Simulation summary

Crystal  Symmetry  Case  Functional  Remark  Result  measured
AuCuF6  R-3  Cd substituting for Au, 1 in 4  r²SCAN  doubtful: two programs disagree under PBEsol  c lattice constant 13.95 Å; ⟨d$_{NN}$⟩ (dopant site, 6-fold coordination) 2.199 Å; lattice volume change on a per-atom basis -2.041 %  -
Nb$_{3}$Te$_{4}$  P6$_{3}$/m  Pb at the Nb position, 1 in 12  r²SCAN  -  c lattice constant 3.770 Å; ⟨d$_{NN}$⟩ (dopant site, 8-fold coordination) 3.185 Å; lattice volume change on a per-atom basis 5.848 %  -
PbVO$_{3}$  P4mm  -  r²SCAN  doubtful  c lattice constant 4.768 Å  a = 3.8, c = 4.67 Å (293 K, diffraction)
Li2HOCl  P4mm  -  r²SCAN+D3(BJ)  doubtful  c lattice constant 3.691 Å  -
tetragonal spinel GeCu$_{2}$O$_{4}$  -  -  r²SCAN  doubtful  c lattice constant 9.772 Å  a = 5.594, c = 9.362 Å (50 K, neutron powder diffraction)
KN$_{2}$O$_{2}$SF$_{5}$  P2$_{1}$/m  Se at the S position, 1 in 4  r²SCAN+D3(BJ)  doubtful  c lattice constant 10.64 Å  -
TaTe$_{2}$H  R3m  Bi at the Te position (site 2 of 2), 1 in 32  r²SCAN+D3(BJ)  doubtful  c lattice constant 22.08 Å  -
α-Ti$_{3}$C$_{2}$Si  -  Li at the Ti position (6-fold site), 16.7% Li  r²SCAN  doubtful  c lattice constant 17.78 Å  -